Computed values

## VBiO5 (space group C2/c)
r2SCAN50+SOC results
calculated energy gap: 5.19 eV

## BiSbSe3 (space group Pmn21)
r2SCAN+rVV10 results
electron effective mass: 0.34 m₀

## Sb2Ti4O11 (space group C2/m)
CAM-B3LYP results
calculated direct gap E_g,dir: 6.649 eV

## SrAgRhH6 (space group F-43m)
LMBJ results
direction-averaged hole mass m_h (harmonic mean): 1.579 m₀

## SrCdC2N4 (space group P2/m)
r2SCAN results
highest Gamma-point phonon wavenumber of the calculated cell: 2093 cm⁻¹
enthalpy of mixing ΔH_mix from the R-3m end members CdCN2 and SrCN2: 22.23 meV/atom

## scheelite-type zirconium germanate, +1.5% biaxial (001) strain at constant perpendicular cell length
HSE06+BSE results
RI at 589 nm (incl. excitons): 2.208

## Sr3BeN2O (space group P4/mmm)
mTASK results
direction-averaged hole mass m_h (harmonic mean): 0.793 m₀

## TaRhCoZn (space group I-4m2)
MACE-MPA-0 (machine-learned potential) results
E_form: -0.38 eV atom⁻¹

## K2TiTaO6 (space group Fm-3m)
LDA results
near-Fermi-level density of states (DOS, window half-width ≈ 0.2 eV): 0.450 states/eV per atom

## SrAu2Cd (space group R-3m)
r2SCAN results
calculated energy gap: 0.00 eV

## V6Ga2C (space group Immm)
PBEsol results
density: 6.751 g/cm³
average nearest-neighbor distance ⟨d_NN⟩: 2.139 Å
c-axis length: 6.868 Å
avg. NN distance at the Ga site (12 neighbors): 2.726 Å

## cubic Laves phase TiCo2, +3% biaxial (110) strain at constant perpendicular cell length
PET-MAD-S 1.6 (machine-learned potential) results
lowest zone-centre optic mode frequency (negative when imaginary): -32.59 cm⁻¹

## Ti3W5 (space group Pmm2)
r2SCAN+SOC results
cell volume per atom: 16.2 A^3/atom

## Pd6FeCoAg4 (space group I4/mmm)
WC results
remark: not the ground state
total magnetic moment per atom: 0.51 μB/atom

## CuPt3Cd8 (space group Pm-3m)
HISS results
calculated energy gap: 0.00 eV

## RuCu2Al2 (space group Cm)
PBEsol results
bulk modulus B_0: 165 GPa

## WPtCu (space group P4/nmm)
LDA results
remark: doubtful: it includes the strain energy of another functional's geometry
E_form: -0.16 eV atom⁻¹

## bismuth tantalate (space group Cm)
PBEsol results
calculated direct gap E_g,dir: 3.204 eV
experiment: BiTaO4 (P-1): band gap 2.77 eV (powder, UV-visible diffuse reflectance)

## Cs2SrCaAs2 (space group P-4m2)
PBEsol results
remark: doubtful
ε(0): 13.7

## K2HOCl (space group P21/m), under uniaxial strain of -1% in the [001] direction
PBEsol+D3(BJ) results
calculated energy gap: 3.82 eV

## Gd3ScO (space group Pm-3m), at 3 GPa
PBEsol results
remark: not the ground state
near-Fermi-level density of states (DOS, window half-width ≈ 0.2 eV): 0.937 states/eV per atom
spin polarisation of the electronic states near the Fermi level: -27.06 %
largest single-site spin moment (m_max): 6.932 μB

## W2AlInO8 (space group Cm)
HSE06 results
highest Gamma-point phonon wavenumber of the calculated cell: 880.5 cm⁻¹
enthalpy of mixing ΔH_mix from the C2/m end members WAlO4 and WInO4: 19.08 meV/atom

## CuAl3P2Se2 (space group P-4m2), -1% biaxial strain in the (001) plane
r2SCAN results
lattice strain Δd/d_0 of the (001) planes: 1.097 %

## LiRh2In (space group Fm-3m)
r2SCAN results
cell length a: 6.180 Å
density: 9.217 g/cm³
average nearest-neighbor distance ⟨d_NN⟩: 2.676 Å